Computed values

L10 FeNi (P4/mmm); DFT-PBE; net magnetization: 1.63 μB/atom [measured: Fe0.5Ni0.5 (alloy, Fm-3m): saturation moment per atom 1.69 μB (experimental value quoted from Swartzendruber et al.)]
cubic cadmium pyrotantalate (Cd2Ta2O7) (No. 227), neutral oxygen vacancy (4-fold site), 44-atom supercell, referenced to the pure elements; MACE-MPA-0 (machine-learned potential); formation energy E_f: 4.15 eV
aktashite (Cu6Hg3As4S12); DFT-PBEsol; lattice parameter a: 13.63 Å; unit-cell parameter c: 9.249 Å [measured: a = 13.73, c = 9.329 Å (aktashite)]
trigonal HfSeTe (No. 156); DFT (r2SCAN); density of states within about 0.2 eV of the Fermi energy: 0.138 states/eV per atom
trigonal MgZnO2 (magnesium zinc oxide) (No. 156), (11-20) slab, 6.5 Å thick layer; DFT (r2SCAN); electron affinity χ: 3.21 eV
tetragonal Ru2Al3 intermetallic (No. 139), (001) slab, 7.2 Å thick layer; LDA (VWN) (remark: doubtful: it includes the strain energy of another functional's geometry); surface energy γ: 1.57 J/m²
trigonal platinum disulfide (PtS2) (No. 164), 2D slab, 3-layer stack; hybrid DFT (HSE06); calculated VBM–CBM gap: 1.08 eV [measured: PtS2 (1T layered, P-3m1): band gap 1.03 eV (few layers, film, 3.8 nm, 77 K, STS)]
orthorhombic W2MoSi6 (tungsten molybdenum silicide) (No. 69), zirconium at the tungsten position, on 1 of 6 sublattice sites; DFT (r2SCAN); density of states within about 0.4 eV of the Fermi energy: 0.188 states/eV per atom
orthorhombic W3Ag intermetallic (No. 65), (010) slab, 6.6 Å thick layer; DFT-PBEsol; density of states within about 0.2 eV of the Fermi energy: 0.878 states/eV per atom
PbCdSeTe (R3m), P substituting for Se, 1 in 7; DFT (LDA) (remark: doubtful: it includes the strain energy of another functional's geometry); substitution energy: 1.37 eV
monoclinic MgZn2O3 (magnesium zinc oxide) (No. 4), neutral zinc vacancy (site 1 of 2), simulation box of 24 atoms; DFT-PBE; total spin magnetic moment of the cell: 1.998 μ_B; max. atomic spin moment ms: 0.358 μ_B
trigonal SnGeSi4 (No. 156); DFT (r2SCAN); electron effective mass: 0.30 m0
monoclinic SnSi4C2Ge3 (No. 8), bismuth at the germanium position (site 3 of 3), on 1 of 9 sublattice sites; DFT (LDA) (remark: doubtful: it includes the strain energy of another functional's geometry); substitution energy: 1.67 eV
δ-gallium selenide (No. 186), 2D slab, 3-layer stack; PBE0@PBE; calculated minimum direct energy gap: 2.796 eV [measured: GaSe (P63mc): band gap 2.3 eV (film, 3 layers, 77 K, scanning tunnelling spectroscopy)]
Hf3TiS8 (P2/m), sheet, 1 layer; rev-vdW-DF2; electron affinity χ: 5.64 eV
monoclinic HfSnO4 (hafnium tin oxide) (No. 12); RPBE; E_form: -2.35 eV atom⁻¹